Simulation summary

formula	space group	system	lab value	functional	remark	magnetic moment per atom [μ_B/atom]
L10 PtFe	P4/mmm	-	net moment 1.7 μB/atom	LDA	not the ground state	0.00
MnPt6In	P4/mmm	-	-	PBEsol+SOC	-	0.50
BaMnCO3F2	P63/m	ferromagnetic (0001) sheets with alternating magnetization	-	LDA+U	-	0.00
Ca3FeNb2O9	P-3m1	pressurized to 12 GPa	-	optB88-vdW	-	0.00
VMnAl2	P4/mmm	-	-	r2SCAN	-	0.83
CrCo2PdN	P4/mmm	-	-	LAK	-	1.46
Fe3NiSi4	R3	-	-	PBEsol	-	0.25
Rb2TiCl5	P4/mmm	-	-	r2SCAN	-	0.12
Cr2Fe5Ni	I4/mmm	-	-	PBEsol	doubtful	0.52
BaVCl6	R-3	uud spin arrangement	-	HSE06	-	0.04
GdKS2	R-3m	-	-	LDA	-	1.75
Rb3ErV2O8	P-3m1	(11-20) biaxial strain, ε = +2.4%	-	HSE06	not the ground state	0.21
Mn2Zr2CSn2	I4/mmm	on the lattice of Mn2Zr2CGe2	-	r2SCAN	-	0.90
C4H14Br2CoN2O6	P21/c	-	-	HISS	-	0.10
BaCuNiF6	C2	-	-	PBEsol	-	0.33
C6H18Cr2N12	R-3	pressurized to 4 GPa	-	r2SCAN	-	0.16